With WC, we obtain for MoRu3Si2 (P4/mmm) a theoretical band gap of 0.0 eV. With r²SCAN+rVV10, we obtain for monoclinic SrPbO3 (strontium lead oxide) (C2/m) a ΔE_f of -1.9 eV per atom. When SrPbO3 (Pnma) is measured, the formation enthalpy is -949.4 kJ/mol (powder, 298.15 K, isoperibol solution calorimetry in 6M HCl). With GGA-PBEsol, we obtain for FeIr3 (P4/mmm) (+2.25% biaxial strain in the (001) plane) a c of 3.847 angstrom, a calculated density of 19.16 g/cm^3, a mean nearest-neighbor separation of 2.668 angstrom, a minimum first-shell distance around Ir of 2.668 angstrom, a maximum distance from Ir to its first-shell neighbors of 2.723 angstrom and an out-of-plane strain ε_⊥ for the (001) orientation of -1.914 %. In the lab, unstrained FeIr3 (chengdeite, Pm-3m) shows a density of 19.3 g/cm³ (X-ray density). With r²SCAN+rVV10, we obtain for O3-NiO2 a theoretical direct band gap of 1.452 eV. Calculations on monoclinic BiIn2LaTe6 (bismuth indium lanthanum telluride) (Cm) with BEEF-vdW yield an electron effective mass of 0.35 m0. Calculations on PdNb2S4Se2 (C2/m) (-1% uniaxial strain along [010]) with HSE12s yield a theoretical band gap of 0.0 eV. Calculations on K2BeO2 (I4/mmm) with PBEsol+D3(BJ) yield a hole effective mass (harmonic mean over directions) of 2.240 m0. With GGA-PBEsol, we obtain for layered RhLiO2 a length of lattice vector a of 3.047 angstrom, a c of 13.89 angstrom, a calculated density of 6.326 g/cm^3 and a mean nearest-neighbor separation of 2.079 angstrom. Measurements on RhLiO2 (R-3m) find a = 3.018, c = 14.2 Å (powder). Calculations on rutile GeO2 (P42/mnm) (+1.6% uniaxial strain along [001], other dimensions held) with revPBE0 yield a theoretical direct band gap of 4.159 eV. In the lab, unstrained GeO2 (rutile, P42/mnm) shows a band gap of 4.68 eV. With GGA-PBEsol, we obtain for trigonal Ga2AlN3 (gallium aluminum nitride) (P31m) an average volume per atom of 11 Å3/atom. With HSE, we obtain for trigonal Zn2STe (P3m1) (+1% axial strain in the [11-20] direction) an average Poisson strain of -0.275 %. With GGA-PBEsol, we obtain for Sc2GaN3 (Pmmm) an average volume per atom of 11 Å3/atom. With MS1, we obtain for orthorhombic LuAlTa2O8 (lutetium aluminum tantalum oxide) (Imm2) a theoretical band gap of 3.2 eV. With MACE-MPA-0 (machine-learned potential), we obtain for tetragonal intermetallic ReNi8 (I4/mmm) a C44 of 140.1 GPa, a polycrystalline Poisson's ratio ν (Hill average) of 0.297, a polycrystalline P-wave velocity of 5.916 km s⁻¹, a polycrystalline shear wave velocity of 3.178 km s⁻¹ and an elastic-constant Debye temperature T_D of 470.1 K. With r²SCAN, we obtain for cubic intermetallic Sc2IrAg (Fm-3m) (with the lattice vectors of Sc2IrCu) a ρ(300 K) of 9 μΩ-cm. With r²SCAN, we obtain for Sc2NiP (Amm2) a lowest q = 0 optical phonon frequency ν_opt (minus sign if imaginary) of 162.8 1/cm. Calculations on orthorhombic BiGa2SbSe8 (Cmmm) with MACE-MPA-0 (machine-learned potential) (remark: without LO-TO splitting) yield a highest-frequency Γ mode without LO–TO splitting of 200 1/cm. With MACE-MPA-0+D3(BJ) (machine-learned potential), we obtain for rhombohedral La6IrO12 (lanthanum iridium oxide) (R-3) (+0.8% axial strain in the [0001] direction) (remark: without LO-TO splitting) a highest-frequency Γ mode without LO–TO splitting of 583 1/cm. With r²SCAN, we obtain for orthorhombic HgCdMg2S2Se2 (Pmm2) (under biaxial strain of -1.5% in the (010) plane) a theoretical band gap of 1.5 eV. With HISS, we obtain for trigonal Ga5In3Se5S3 (P3m1) (P = 2 GPa) a theoretical band gap of 1.9 eV. Calculations on tetragonal intermetallic Au2TiAl (P4/mmm) with MS1 yield a ΔE_f of -0.6 eV per atom. Calculations on Na2HgGeSe4 (I-42m) with PET-OMAD-S (machine-learned potential) yield a lowest q = 0 optical phonon frequency ν_opt (minus sign if imaginary) of 32.29 1/cm. With r²SCAN, we obtain for orthorhombic intermetallic TaVPt6 (Cmmm) (under biaxial strain of +1.6% in the (001) plane) a magnetic moment per atom of 0.2 μB per atom. With DSH, we obtain for tetragonal SrCaO2 (strontium calcium oxide) (P4/mmm) (P = 8 GPa) a theoretical band gap of 6.4 eV. With r²SCAN, we obtain for trigonal intermetallic AuCuAl (P3m1) (with the lattice vectors of AuCuZn) an in-plane ρ_0 × λ (⊥ c) of 9.718 10⁻¹⁶ Ω m² and a ρ × λ parallel to the c axis of 11.32 10⁻¹⁶ Ω m². With PET-OMAD-S (machine-learned potential), we obtain for hexagonal YAgAs (yttrium silver arsenide) (P63/mmc) a lowest q = 0 optical phonon frequency ν_opt (minus sign if imaginary) of 64.73 1/cm. With PBEsol+D3(BJ), we obtain for tetragonal Cs2CaCl4 (cesium calcium chloride) (I4/mmm) a ΔE_f of -2.4 eV per atom. With PET-MAD-S 1.6 (machine-learned potential), we obtain for tetragonal Cu2AuSiS4 (I-42m) a C44 of 32.06 GPa, a polycrystalline Poisson's ratio ν (Hill average) of 0.370, a polycrystalline P-wave velocity of 4.586 km s⁻¹, a polycrystalline shear wave velocity of 2.082 km s⁻¹ and an elastic-constant Debye temperature T_D of 264.2 K. Calculations on PtZn2In (I-4m2) with GGA-PBEsol yield a ρ(300 K) of 9 μΩ-cm. Calculations on WC-type ZrTe (under biaxial strain of +1.6% in the (10-10) plane) with HSE yield a lowest q = 0 optical phonon frequency ν_opt (minus sign if imaginary) of 195.0 1/cm. Calculations on tetragonal Al2GaBN4 (I-42m) (under biaxial strain of -1% in the (001) plane) with PET-OMAD-S (machine-learned potential) yield an E_strained − E_unstrained of 2.179 meV atom⁻¹ and a direction-averaged in-plane stress σ_ip (positive for tension) of -3.727 GPa. With MACE-MPA-0 (machine-learned potential), we obtain for stannite CdAg2GeSe4 a C44 of 16.46 GPa, a highest phonon frequency at q = 0 for the cell used in the calculation of 225.9 1/cm, a polycrystalline Poisson's ratio ν (Hill average) of 0.369, a polycrystalline P-wave velocity of 3.294 km s⁻¹, a polycrystalline shear wave velocity of 1.499 km s⁻¹ and an elastic-constant Debye temperature T_D of 166.6 K.